Simulation summary

Compound; Symmetry; Case; Functional; Remark; Result; measured
3R-MoTe₂; R3m, No. 160; 2D form, 2 monolayers; rVV10; doubtful; electron affinity 4.07 eV; MoTe2 (P63/mmc): electron affinity 4.14 eV (film, 5.6 nm, UPS valence edge combined with the Tauc gap)
alpha-WP₂; -; (1 0 0)-oriented surface, slab thickness = 11.2 Å; DFT-PBE; -; vacuum work function 4.68 eV; -
PtCoGeSi; P4mm, No. 99; (1 1 0)-oriented surface, slab thickness = 9.3 Å; DFT-PBEsol; -; calculated band gap E_g 0.00 eV; -
Fe₃Co₂Ni; Cmmm, No. 65; -; MACE-MPA-0 (machine-learned potential); doubtful: it relaxed to a cell whose proportions differ from the given one's by over 8%; bulk modulus B 193 GPa; -
TaRuNiAl; P4mm, No. 99; (1 1 0)-oriented surface, slab thickness = 4.2 Å; DFT-PBEsol; -; surface energy per unit area 2.11 J m⁻²; -
Cu₂HgSiSe₄; C2, No. 5; -; PET-OMAD-S (machine-learned potential); -; volume per atom 22.1 Å³/atom; -
LiMgVO4; Cmcm; -; DFT-PBE; -; "a 5.686 Å; unit-cell edge length b 8.660 Å; lattice parameter c 6.283 Å; mass density 3.139 g/cm3; average nearest-neighbor distance 1.809 Å; mean nearest-neighbour (NN) distance of lithium for a coordination number of 4 2.028 Å"; a = 5.628, b = 8.612, c = 6.238 Å (293 K, diffraction, on the paper's own axes)
AgInSn; Cm, No. 8; (0 1 0)-oriented surface, slab thickness = 8.5 Å; DFT-PBE; -; surface energy per unit area 0.28 J m⁻²; -
Zr5Te4; I4/m; -; DFT-r2SCAN; -; volume per atom 25.4 Å³/atom; volume 24.74 Å³/atom (293 K, diffraction)
ZrBeSi; P6₃/mmc, No. 194; (112̄0)-oriented surface, slab thickness = 7.4 Å; DFT (LDA); -; vacuum work function 4.51 eV; -
calcite-type FeBO3; R-3c; neutral B vacancy, 40-atom cell, from the pure elements; DFT-PBEsol; doubtful; ΔE_f 6.26 eV; -
Mg₃ZnS₂Te₂; Cmm2, No. 35; -; HSE06@PBE; -; "calculated widest gap in the density of states around E_F 2.251 eV; calculated electronic gap between occupied and empty levels 2.251 eV"; -
Cs₂SnGeBrCl₅; Pmmm, No. 47; -; DFT-PBEsol; doubtful: the gap is so narrow that the bands may be inverted; hole effective mass (harmonic mean over directions) 0.047 m0; -
Ag; R-3m; (0001) surface, 4.7 Å film; DFT-PBEsol; -; "average nearest-neighbor distance 2.870 Å; film thickness t from the outermost nuclear positions 2.356 Å; smallest interatomic separation 2.870 Å"; -
ZrSi2-type HfSi₂; -; (0 0 1)-oriented surface, slab thickness = 7.3 Å; PW91; -; calculated band gap E_g 0.00 eV; bulk HfSi2 (Cmcm): band gap 0 eV (metallic, no gap)
Co₂PtCu; Pmmm, No. 47; (1 1 0)-oriented surface, slab thickness = 4.2 Å; DFT-PBEsol; -; surface energy per unit area 1.97 J m⁻²; -
beta-GaN; -; -; PBEsol+D3(BJ); -; calculated smallest direct gap 1.841 eV; band gap 3.3 eV (cubic)
trigonal Te; P3₂21, No. 154; (0001)-oriented surface, slab thickness = 9.9 Å; LAK; -; vacuum work function 4.64 eV; Te (P3121): work function 4.8 eV (photoelectric)
Ga₅AlSb₆; P3m1, No. 156; Pb(Ga) (site 4 of 5), 1 out of 15; revPBE; doubtful: it includes the strain energy of another functional's geometry; substitution energy 0.87 eV; -
InGa4AlP6; P3m1; Ti substituting for Ga (site 1 of 4), 1 in 12; DFT (LDA); -; "net spin magnetic moment per cell 0.997 μ_B; highest spin moment of any atom 0.568 μ_B"; -
CoNiSi4; P4/mmm; neutral Co-on-Si antisite, 24-atom cell, from the pure elements; DFT-PBEsol; -; ΔE_f 1.38 eV; -
Cd₅S₃SeTe; R3m, No. 160; (112̄0)-oriented surface, slab thickness = 8.5 Å; DFT-PBEsol; -; "average nearest-neighbor distance 2.532 Å; film thickness t from the outermost nuclear positions 7.659 Å; smallest interatomic separation 2.459 Å"; -
TiZr₅N₆; P6̄m2, No. 187; Nb(Zr) (site 2 of 3), doped with 20% niobium; DFT-r2SCAN; -; density of states N(E) averaged over approximately E_F ± 0.4 eV 0.307 states/eV per atom; -
InGaAl2O6; R3; Pb substituting for Ga, 1 in 4; DFT-PBE; -; "net spin magnetic moment per cell 0.924 μ_B; highest spin moment of any atom 0.220 μ_B"; -